Calculated properties

DFT-PBEsol predicts that CsCl-type GaIr has an arithmetic mean of the Voigt and Reuss shear moduli of 51.48 GPa, a Young's modulus (Voigt–Reuss–Hill average) of 144.3 GPa, an elastic tensor component C11 of 285.6 GPa, an elastic tensor component C12 of 225.9 GPa, an elastic tensor component C44 of 74.17 GPa and a Poisson's ratio from the Hill-averaged bulk and shear moduli of 0.402.

PET-OMAD-S (machine-learned potential) predicts that α-chromium (under an applied pressure of 6 GPa) has an arithmetic mean of the Voigt and Reuss shear moduli of 100.8 GPa, a Young's modulus (Voigt–Reuss–Hill average) of 269.3 GPa, an elastic tensor component C11 of 468.1 GPa, an elastic tensor component C12 of 177.2 GPa, an elastic tensor component C44 of 78.52 GPa and a Poisson's ratio from the Hill-averaged bulk and shear moduli of 0.336. In experiments on Cr (Im-3m) at ambient pressure, the Poisson's ratio is 0.21 (isotropic). In experiments on Cr (bcc, Im-3m) at ambient pressure, the shear modulus is 115.3 GPa, the Young's modulus is 279 GPa, the C11 is 339.8 GPa (298 K), the C12 is 67.8 GPa (single crystal, 298 K) and the C44 is 100 GPa (single crystal, 300 K, adiabatic).

PET-OMAD-S (machine-learned potential) predicts that cubic BiAuCa has an arithmetic mean of the Voigt and Reuss shear moduli of 28.32 GPa, a Young's modulus (Voigt–Reuss–Hill average) of 72.41 GPa, an elastic tensor component C11 of 86.18 GPa, an elastic tensor component C12 of 38.58 GPa, an elastic tensor component C44 of 31.81 GPa and a Poisson's ratio from the Hill-averaged bulk and shear moduli of 0.278.

PET-OMAD-S (machine-learned potential) gives PbSiGe2 (No. 115) an arithmetic mean of the Voigt and Reuss shear moduli of 24.46 GPa, a Young's modulus (Voigt–Reuss–Hill average) of 63.83 GPa, an elastic tensor component C11 of 90.35 GPa, an elastic tensor component C12 of 35.85 GPa, an elastic tensor component C13 of 39.70 GPa and an elastic tensor component C33 of 79.62 GPa.

PET-OMAD-S (machine-learned potential) gives gallium(III) sulfide (Ga2S3) (No. 167) an arithmetic mean of the Voigt and Reuss shear moduli of 28.80 GPa, a Young's modulus (Voigt–Reuss–Hill average) of 78.14 GPa, an elastic tensor component C11 of 148.0 GPa, an elastic tensor component C12 of 79.23 GPa, an elastic tensor component C13 of 54.27 GPa and an elastic tensor component C33 of 147.3 GPa.

DFT-PBEsol gives MgZnO2 (P-6m2) (+1% uniaxial strain along [1-100]) an arithmetic mean of the Voigt and Reuss shear moduli of 51.90 GPa, a Young's modulus (Voigt–Reuss–Hill average) of 138.8 GPa, an elastic strain energy of 0.267 meV per atom, a σ_uniaxial (tensile > 0) of 0.976 GPa and a Poisson's ratio from the Hill-averaged bulk and shear moduli of 0.338.

DFT-PBEsol predicts that ZnNaGe (No. 129) has an arithmetic mean of the Voigt and Reuss shear moduli of 20.07 GPa, a Young's modulus (Voigt–Reuss–Hill average) of 51.13 GPa, an elastic tensor component C11 of 61.91 GPa, an elastic tensor component C12 of 22.45 GPa, an elastic tensor component C13 of 29.62 GPa and an elastic tensor component C33 of 51.63 GPa.

PET-OMAD-S (machine-learned potential) gives scheelite-type strontium molybdate an arithmetic mean of the Voigt and Reuss shear moduli of 32.34 GPa, a Young's modulus (Voigt–Reuss–Hill average) of 83.96 GPa, an elastic tensor component C11 of 115.9 GPa, an elastic tensor component C12 of 60.38 GPa, an elastic tensor component C13 of 44.05 GPa and an elastic tensor component C33 of 99.98 GPa. In the lab, it shows a shear modulus of 33 GPa, a Young's modulus of 87 GPa, a C11 of 119 GPa (tetragonal, single crystal, 298 K), a C12 of 62 GPa (tetragonal, single crystal, 298 K), a C13 of 48 GPa (ultrasound velocities) and a C33 of 104.2 GPa (tetragonal).

DFT-PBEsol predicts that SnPb3Se4 (Pm-3m) has an arithmetic mean of the Voigt and Reuss shear moduli of 29.72 GPa, a Young's modulus (Voigt–Reuss–Hill average) of 75.48 GPa, a maximum zone-centre vibrational frequency of the computational cell of 98.19 cm⁻¹, a Poisson's ratio from the Hill-averaged bulk and shear moduli of 0.270, an isotropic aggregate VP of 3.467 km/s and a polycrystalline transverse sound velocity of 1.946 km/s.

PET-OMat-S+D3(BJ) (machine-learned potential) predicts that ZnBeSeTe (No. 156) has an arithmetic mean of the Voigt and Reuss shear moduli of 31.82 GPa, a Young's modulus (Voigt–Reuss–Hill average) of 81.52 GPa, an elastic tensor component C11 of 108.2 GPa, an elastic tensor component C12 of 43.40 GPa, an elastic tensor component C13 of 29.82 GPa and an elastic tensor component C33 of 136.9 GPa.

PET-OMAD-S (machine-learned potential) gives delafossite copper indium oxide an arithmetic mean of the Voigt and Reuss shear moduli of 32.90 GPa, a Young's modulus (Voigt–Reuss–Hill average) of 91.14 GPa, an elastic tensor component C11 of 176.1 GPa, an elastic tensor component C12 of 80.08 GPa, an elastic tensor component C13 of 101.5 GPa and an elastic tensor component C33 of 332.3 GPa.

PET-OMat-S (machine-learned potential) predicts that Al5Nb3 (No. 123) has an arithmetic mean of the Voigt and Reuss shear moduli of 59.78 GPa, a Young's modulus (Voigt–Reuss–Hill average) of 156.5 GPa, an elastic tensor component C11 of 181.4 GPa, an elastic tensor component C12 of 148.5 GPa, an elastic tensor component C13 of 92.13 GPa and an elastic tensor component C33 of 201.6 GPa.

PET-OMat-S (machine-learned potential) gives Ag2CuAl (P3m1) an arithmetic mean of the Voigt and Reuss shear moduli of 24.14 GPa, a Young's modulus (Voigt–Reuss–Hill average) of 66.95 GPa, an elastic tensor component C11 of 127.9 GPa, an elastic tensor component C12 of 90.04 GPa, an elastic tensor component C13 of 71.95 GPa and an elastic tensor component C33 of 166.6 GPa.

DFT-PBEsol predicts that zinc telluride (ZnTe) (ε_[111] = +3%, uniaxial) has an arithmetic mean of the Voigt and Reuss shear moduli of 23.89 GPa, a Young's modulus (Voigt–Reuss–Hill average) of 61.35 GPa, an elastic strain energy of 5.247 meV per atom, a Poisson's ratio from the Hill-averaged bulk and shear moduli of 0.284 and an isotropic aggregate VP of 3.747 km/s. In experiments on unstrained ZnTe (F-43m), the shear modulus is 23 GPa (polycrystal, 298 K), the Young's modulus is 61.1 GPa, the Poisson's ratio is 0.3 and the longitudinal speed of sound is 3.8 km/s (298 K).

DFT-PBEsol gives BaCaS2 (P4/mmm) an arithmetic mean of the Voigt and Reuss shear moduli of 30.72 GPa, a Young's modulus (Voigt–Reuss–Hill average) of 77.02 GPa, a maximum zone-centre vibrational frequency of the computational cell of 246.7 cm⁻¹, an energy relative to the composition-weighted average of CaS and BaS in their Fm-3m forms of 119.0 meV per atom, a Poisson's ratio from the Hill-averaged bulk and shear moduli of 0.254 and an isotropic aggregate VP of 5.067 km/s.

PET-OMAD-S (machine-learned potential) predicts that rock-salt sodium iodide has an arithmetic mean of the Voigt and Reuss shear moduli of 8.70 GPa, a Young's modulus (Voigt–Reuss–Hill average) of 21.97 GPa, an elastic tensor component C11 of 33.77 GPa, an elastic tensor component C12 of 6.21 GPa, an elastic tensor component C44 of 6.34 GPa and a Poisson's ratio from the Hill-averaged bulk and shear moduli of 0.262. When NaI (Fm-3m) is measured, the shear modulus is 8.5 GPa (cubic, 293 K, polycrystal average from single-crystal data), the Young's modulus is 22 GPa, the C11 is 30.07 GPa (300 K), the C12 is 9.15 GPa (NaCl type, single crystal, 298 K), the C44 is 7.37 GPa (single crystal, 293 K, ultrasonic) and the Poisson's ratio is 0.261 (rock salt, single crystal, 300 K, Hill average of single-crystal constants, resonance).